[r2SCAN-L] Ni3Fe (I4/mmm): magnetic moment = 1.21 μB per atom; vs lab value: Ni3Fe (Cu3Au type, Pm-3m): saturation moment per atom = 1.2 μB (ordered, approximate)
[r2SCAN] kesterite-type CZSiS: elastic constant C33 = 119.4 GPa, elastic constant C44 = 51.92 GPa, Poisson's ratio (Hill average) = 0.307, longitudinal speed of sound in a polycrystal = 5.844 km/s, transverse speed of sound in a polycrystal = 3.082 km/s, elastic Debye temperature = 391.4 K
[r2SCAN] Al2CdZnCu4Te8 (Amm2): calculated band gap = 0.00 eV
[r2SCAN+D3(BJ)] TiZr3S4Se4 (P3m1): density = 4.570 g/cm³, mean distance to the nearest neighbour = 2.537 Å, lattice constant a = 7.337 Å, lattice constant c = 5.968 Å, mean distance from the Ti site to its 6 nearest neighbours = 2.519 Å
[r2SCAN+D3(BJ)+SOC] C14H10Cl4FeO2S7 (P-1): magnetic moment = 0.13 μB per atom
[MACE-MPA-0 (machine-learned potential)] Li3AuS2 (R32): volume = 22.7 Å³ per atom; vs lab value: Li3AuS2 (Ibam): volume = 17.04 Å³/atom (153 K, diffraction)
[r2SCAN] Bi7O5F11 (C2) (remark: doubtful): hole mass (harmonic mean over directions) = 5.499 m_e
[r2SCAN] Co2Ni2AgAl5 (P2/m), at 2 GPa: volume = 12.2 Å³ per atom
[LDA] Y2MnZn4Ga3 (P-4m2): volume = 16.8 Å³ per atom
[TM] MnTi6Sb2 (P-62m) (remark: doubtful: it includes the strain energy of another functional's geometry): formation energy = -0.43 eV per atom
[AM05] Ga2In (I4/mmm) (remark: doubtful: the k-mesh, or the interpolation on it, may be too coarse): density of states within about 0.2 eV of the Fermi level = 0.378 states/eV per atom, mean Fermi velocity = 11.65 10⁵ m/s
[SevenNet-l3i5 (machine-learned potential)] AuRh6Cr (P4/mmm): shear modulus (Hill average) = 67.67 GPa, Young's modulus (Hill average) = 186.3 GPa, elastic constant C11 = 318.3 GPa, elastic constant C12 = 248.2 GPa, elastic constant C13 = 217.4 GPa, elastic constant C33 = 281.6 GPa